Computed values

DFT (PBEsol) gives Au3Ge (Pm-3m) a formation energy of 0.1 eV/atom. HSE06 hybrid DFT predicts that AgAsCuO4 (I-4) (applied [100]–[001] shear of +4.5%) has a net magnetic moment of 0.1 μB/atom. PET-OMAD-S (machine-learned potential) gives C2Ta3Ti (Pm) (remark: doubtful: the cell is unstable against strain in DFT) a bulk modulus of 208 GPa. DFT-LDA predicts that fluorite-type Cl2Sr (Fm-3m) ((001)-plane biaxial strain: -3%) has a volume of 25 Å³/atom. Experiment gives unstrained Cl2Sr (Fm-3m) a volume of 28.30 Å³/atom (diffraction). PBEsol+D3 gives Rb2CsKAg4Te4 (C2/m) a hole mass (harmonic mean over directions) of 0.156 m_e. r2SCAN+SOC predicts that Ge2HfNb2Ti (I4mm) has a density of states within about 0.2 eV of the Fermi level of 0.489 states/eV per atom. MS-PBEl gives AlBGaLaMn2 (P4mm) a net magnetic moment of 0.5 μB/atom. PET-OMat-S (machine-learned potential) predicts that Al2B4Cr3Mn (Cm) has a shear modulus (Hill average) of 140.2 GPa, a Young's modulus (Hill average) of 346.4 GPa, a highest zone-centre vibration of the computed cell of 894.9 cm⁻¹, an energy of mixing from Mn2AlB2 and Cr2AlB2 in the Cmmm structure of -5.454 meV/atom, a Poisson's ratio (Hill average) of 0.235 and a longitudinal speed of sound in a polycrystal of 8.599 km/s. r2SCAN meta-GGA gives SrNiSeO6 (P312) (on the lattice of SrNiTeO6) a mean distance to the nearest neighbour of 1.915 Å and a mean distance from the Se site to its 6 nearest neighbours of 1.823 Å. PET-OMat-S (machine-learned potential) gives Ca8N4Se (F-43m) an elastic constant C11 of 64.00 GPa, an elastic constant C12 of 41.11 GPa and an elastic constant C44 of -6.32 GPa. mBEEF gives Sc2Se2Te (Immm) a volume of 28 Å³/atom. HSE06 hybrid DFT predicts that K2YO6I (Fm-3m) (+1% biaxial strain in the (001) plane) has a volume of 14 Å³/atom. HISS predicts that Hg2MgS4Sn (Cm) has a volume of 24 Å³/atom. HSE06 hybrid DFT gives AsBr5K2 (C2) a calculated smallest direct gap of 2.903 eV. SevenNet-l3i5 (machine-learned potential) gives CoFe2Ir6 (P-31m) a bulk modulus of 230 GPa. r2SCAN meta-GGA predicts that Ag8Au2InSb (C2/m) has a density of 11.28 g/cm³, a mean distance to the nearest neighbour of 2.906 Å, a β of the conventional cell of 107.7 °, a mean distance from In to its 12 nearest neighbours of 2.977 Å and a mean distance from Sb to its 12 nearest neighbours of 2.990 Å. WC predicts that TaTi3Zn2 (P-3m1) (in the unit cell of Ti3TaSn2) has a density of states within about 0.2 eV of the Fermi level of 1.445 states/eV per atom. DFT-LDA gives Cd6MgSe3Te4 (R3m) (remark: doubtful: it includes the strain energy of another functional's geometry) a formation energy of -0.5 eV/atom. rVV10 gives Bi3S4SbTe2 (Cm) a density of 6.452 g/cm³, a mean distance to the nearest neighbour of 2.908 Å, a lattice constant a of 19.31 Å, a lattice constant b of 4.188 Å, a lattice constant c of 7.261 Å and a β of the conventional cell of 97.21 °. DFT (PBEsol) gives MgWRh2 (P4/mmm) (+4.5% biaxial strain in the (100) plane) a lowest optical phonon at the zone centre (negative if imaginary) of 116.5 cm⁻¹. TM predicts that MoGe (Pm-3m) (on the lattice of MoSi) has a density of states within about 0.2 eV of the Fermi level of 1.152 states/eV per atom. HISS gives Pb5SeTe4 (R3m) a calculated smallest direct gap of 1.668 eV and a hole mass (harmonic mean over directions) of 0.516 m_e. r2SCAN meta-GGA gives RbCdP (P63/mmc) a volume of 30 Å³/atom. MACE-MPA-0 (machine-learned potential) predicts that CaCo2SiGa (I4mm) has a formation energy of -0.5 eV/atom.